With HSE06 hybrid DFT, we obtain for Li13Cu4MgAl15Se7S25 in P1 a calculated minimum direct energy gap of 4.04 eV and a calculated SOC-corrected band gap of 4.03 eV.

With r2SCAN+U+rVV10, we obtain for Ag2CuO4 in I41/a a calculated minimum direct energy gap of 0.83 eV.

Calculations on potassium ferrate in Pnma with r2SCAN+U yield a calculated minimum direct energy gap of 2.14 eV.

Calculations on ErCuO2 in R-3m with HSE06 hybrid DFT (remark: 4f levels left out) yield a calculated minimum direct energy gap of 4.03 eV.

With r2SCAN+U, we obtain for scandium molybdate in Pbcn a calculated minimum direct energy gap of 4.17 eV.

Calculations on B4AsP3 in P63mc with HSE06 hybrid DFT yield a calculated minimum direct energy gap of 1.58 eV and a calculated SOC-corrected band gap of 1.54 eV.

With HSE06 hybrid DFT, we obtain for TaRuAs in F-43m a calculated minimum direct energy gap of 1.76 eV and a calculated SOC-corrected band gap of 1.32 eV.

With HSE06 hybrid DFT, we obtain for Ba2SrH4Cl2 in I4/mmm a calculated minimum direct energy gap of 4.18 eV and a calculated SOC-corrected band gap of 3.69 eV.

Calculations on Bi2RuSbO6(SeO4)2 in P-31c with HSE06 hybrid DFT yield a calculated minimum direct energy gap of 1.94 eV and a calculated SOC-corrected band gap of 1.93 eV.

With HSE06+D3, we obtain for BaCdOTe in R3m a calculated minimum direct energy gap of 2.59 eV, a mass density of 6.04 g/cm³ and a formation energy ΔEcp relative to the most competing phases of -45 meV per atom.

With HSE06 hybrid DFT, we obtain for germanium dioxide in I4/m a calculated minimum direct energy gap of 4.22 eV, a mass density of 5.89 g/cm³ and a formation energy ΔEcp relative to the most competing phases of 29 meV per atom. Experiment gives GeO2 (rutile, P42/mnm) a band gap of 4.6 eV. Experiment gives GeO2 (tetragonal, P42/mnm) a density of 6.24 g/cm³.

Calculations on La3Cu3Sb4 in I-43d with HSE06 hybrid DFT yield a calculated minimum direct energy gap of 0.55 eV and a calculated SOC-corrected band gap of 0.39 eV.

With HSE06 hybrid DFT, we obtain for KC3ON4H in Fdd2 a calculated minimum direct energy gap of 3.99 eV.

With HSE06 hybrid DFT, we obtain for alpha-lead(II) oxide in P4/nmm a calculated minimum direct energy gap of 3.21 eV. Measurements on it find a smallest direct gap of 2.84 eV (300 K, optical absorption).

With r2SCAN meta-GGA, we obtain for Ba3ZnO4 in Cmm2 a calculated minimum direct energy gap of 1.55 eV.

With r2SCANh, we obtain for La8PtUTa6O32 in P1 a calculated minimum direct energy gap of 2.32 eV and a mass density of 7.87 g/cm³.

With HSE06 hybrid DFT, we obtain for SmPaO4 in I41/amd (remark: 4f levels left out) a calculated minimum direct energy gap of 4.64 eV.

With HSE06 hybrid DFT, we obtain for lithium zirconium nitride in P-3m1 a calculated minimum direct energy gap of 3.55 eV and a calculated SOC-corrected band gap of 2.76 eV.

Calculations on K2Zr3N4Te in P4/nmm with HSE06 hybrid DFT yield a calculated minimum direct energy gap of 0.84 eV and a calculated SOC-corrected band gap of 0.57 eV.

With HSE06 hybrid DFT, we obtain for ZnIn2SnN4 in I-42m a calculated minimum direct energy gap of 0.83 eV and a calculated SOC-corrected band gap of 0.83 eV.

With HSE06 hybrid DFT, we obtain for Mg3Cd2Be5Te10 in P1 a calculated minimum direct energy gap of 3.10 eV and a calculated SOC-corrected band gap of 2.69 eV.

With HSE06 hybrid DFT, we obtain for HfTa2O3(PO4)2F2 in Pc a calculated minimum direct energy gap of 5.20 eV and a calculated SOC-corrected band gap of 5.13 eV.

Calculations on BaCu2GeSe4 in P3121 with HSE06 hybrid DFT yield a calculated minimum direct energy gap of 1.61 eV. As measured, it has a band gap of 1.88 eV (powder).

With HSE06 hybrid DFT, we obtain for BaSrCaH4F2 in I4mm a calculated minimum direct energy gap of 3.09 eV and a calculated SOC-corrected band gap of 2.51 eV.